{"formula": "CoGa4Al", "sg": "I4/mcm", "case": "Sn substitutional on Al, sublattice concentration 1/4", "xc": "PBEsol", "D(E) averaged from about 0.4 eV below to about 0.4 eV above E_F [states/eV per atom]": 0.368}
{"formula": "Zr6MnSi2", "sg": "P31m", "case": "neutral Mn self-interstitial, 27-atom supercell, elemental reference states", "xc": "LDA", "remark": "doubtful: it includes the strain energy of another functional's geometry", "formation energy E_f [eV]": 1.36}
{"formula": "BaMg2Au", "case": "(001)-oriented film, thickness: approx. 13 Å, indexing: ordered cell, substitution: Cd for outermost Mg", "xc": "rev-vdW-DF2", "D(E) averaged from about 0.2 eV below to about 0.2 eV above E_F [states/eV per atom]": 0.640}
{"formula": "(100) SrMg2InSn surface", "sg": "I4mm", "case": "7.0 Å thick film", "xc": "AM05", "E_vac − E_F [eV]": 2.92}
{"formula": "PdAu3In", "sg": "Cmcm", "xc": "optPBE-vdW", "D(E) averaged from about 0.2 eV below to about 0.2 eV above E_F [states/eV per atom]": 0.311}
{"formula": "Y3Ag8", "case": "(001) film, about 11 Å thick ({210} on the underlying cubic axes), with Au for the outermost Ag", "xc": "PBEsol", "E_vac − E_F [eV]": 4.16}
{"formula": "CsHSe", "sg": "R3m", "case": "Sb substitutional on Se, sublattice concentration 1/16", "xc": "r2SCAN+D3(BJ)", "remark": "doubtful: the result may have an error that comes from the set-up or the analysis", "largest single-site spin moment (m_max) [μB]": 0.066}
{"formula": "Zr4InC2S", "sg": "P-6m2", "case": "(11-20) surface, 6.7 Å film", "xc": "HISS", "calculated E_g [eV]": 0.00}
{"formula": "(100) CaRhGa3 surface", "sg": "I4mm", "case": "6.3 Å thick film", "xc": "r²SCAN", "avg. NN distance r_NN [Å]": 2.585, "distance between the top and bottom atomic planes of the slab [Å]": 4.458, "minimum distance between any two atoms [Å]": 2.417}
{"formula": "(001) Hf4TaN4 surface", "sg": "I4/m", "case": "6.8 Å thick film", "xc": "PBEsol", "surface energy σ [J/m2]": 1.87}
{"formula": "CaY2O4", "sg": "Cmcm", "xc": "mBJ", "remark": "doubtful", "reciprocal of the direction-averaged inverse hole effective mass [m_0]": 1.661}
{"formula": "TaNi6Ga", "sg": "P4/mmm", "case": "Nb substituting for Ta, 1 in 4", "xc": "PBEsol", "substitution energy E_sub [eV]": 0.31}
{"formula": "YPt5Pd2", "sg": "Pbam", "case": "Cu substitutional on Pd, sublattice concentration 1/8", "xc": "optB88-vdW", "remark": "doubtful: it includes the strain energy of another functional's geometry", "substitution energy E_sub [eV]": 0.03}
{"formula": "MgPb3S2Se2", "sg": "R-3m", "case": "(10-10) surface, 5.9 Å film", "xc": "LDA", "ionization energy [eV]": 5.07}
{"formula": "(110) ordered TiIn0.5Ga0.5 surface", "sg": "P4/mmm", "case": "6.1 Å thick film", "xc": "HSE06", "D(E) averaged from about 0.2 eV below to about 0.2 eV above E_F [states/eV per atom]": 0.628}
{"formula": "Ba3Rh2BiO9", "sg": "P-3m1", "case": "neutral Bi self-interstitial, supercell of 30 atoms", "xc": "PBEsol", "remark": "doubtful: the moment doesn't fit the electron count, so bands are partly filled on this k-mesh", "total spin magnetic moment of the cell [μB]": 2.866, "largest single-site spin moment (m_max) [μB]": 0.713}
{"formula": "Ag2HgI4", "sg": "I-4", "xc": "r²SCAN", "cell length a [Å]": 6.430, "lattice parameter c [Å]": 12.92, "measured": "a = 6.317, c = 12.633 Å (diffraction)"}
{"formula": "CrSeBr", "sg": "Pmmn", "xc": "rVV10+SOC", "largest single-site spin moment (m_max) [μB]": 2.963, "maximum absolute site-resolved orbital moment m_orb [μB]": 0.004}
{"formula": "H2FePO5", "sg": "C2/c", "xc": "TASK", "remark": "not the ground state", "calculated widest gap in the density of states around E_F [eV]": 1.772, "calculated occupied-unoccupied gap [eV]": 1.772}
{"formula": "ordered LaGa0.8Al0.2", "sg": "P4/mmm", "xc": "HISS", "D(E) averaged from about 0.2 eV below to about 0.2 eV above E_F [states/eV per atom]": 0.306}
{"formula": "Au4CuGa2", "sg": "Pbam", "case": "(110) surface, 10.9 Å film", "xc": "r2SCAN+SOC", "D(E) averaged from about 0.2 eV below to about 0.2 eV above E_F [states/eV per atom]": 0.300}
{"formula": "ordered Cd0.8Hg0.2S0.8Se0.2", "sg": "P1", "xc": "HSE06", "calculated widest gap in the density of states around E_F [eV]": 1.471, "calculated occupied-unoccupied gap [eV]": 1.471}
{"formula": "Sc2NiAl8", "sg": "P4/mmm", "case": "Lu substitutional on Sc, sublattice concentration 1/8", "xc": "PBEsol+DMFT", "maximum long-time d-shell magnetic moment in the paramagnetic phase [μB]": 0.033, "max. d-shell μ_inst [μB]": 0.950}
{"formula": "Ti2CF2", "sg": "P-3m1", "case": "sheet, 2 layers", "xc": "HSE06+D3(BJ)", "D(E) averaged from about 0.2 eV below to about 0.2 eV above E_F [states/eV per atom]": 0.276}
{"formula": "Sb3TeSe", "sg": "P2/m", "xc": "r²SCAN", "D(E) averaged from about 0.4 eV below to about 0.4 eV above E_F [states/eV per atom]": 0.420, "energy of mixing ΔE_mix (reference states: Sb3Te2 and Sb3Se2, both in space group R-3m) [meV per atom]": 2.076}
{"formula": "(100) MgAg2SiTe4 surface", "sg": "I-42m", "case": "12.6 Å thick film", "xc": "TASK", "electron affinity (EA) [eV]": 4.39}
{"formula": "(100) ordered SrSe0.8Te0.2 surface", "sg": "I4/m", "case": "5.0 Å thick film", "xc": "HSE12s+SOC", "ionization energy [eV]": 4.86}
{"formula": "Y2VIr3", "sg": "R-3m", "case": "neutral vanadium-site vacancy, 24-atom supercell, elemental reference states", "xc": "r2SCAN+SOC", "remark": "doubtful: it includes the strain energy of another functional's geometry", "formation energy E_f [eV]": 2.23}
{"formula": "GeTe", "case": "neutral Ge-site vacancy in a sheet, supercell of 36 atoms", "xc": "LDA", "remark": "doubtful", "E_vac − E_F [eV]": 5.09}
{"formula": "ordered YGa2Sc0.5Al0.5N4", "sg": "Amm2", "xc": "HSE06", "calculated E_g [eV]": 2.73}
{"formula": "Nb2CoAl3", "sg": "P63/mmc", "xc": "PBEsol", "elastic constant C33 [GPa]": 309.2, "elastic constant C44 [GPa]": 115.2, "ν_VRH": 0.232, "longitudinal sound velocity v_l (polycrystalline) [km s⁻¹]": 7.168, "polycrystalline transverse sound velocity [km s⁻¹]": 4.232, "Debye temperature (elastic) [K]": 572.4}
{"formula": "monazite-type BiPO4", "sg": "P21/c", "case": "Si substitutional on P, dopant: Si, 25%", "xc": "HSE06", "calculated occupied-unoccupied gap [eV]": 0.894, "total spin magnetic moment of the cell [μB]": 1, "largest single-site spin moment (m_max) [μB]": 0.482}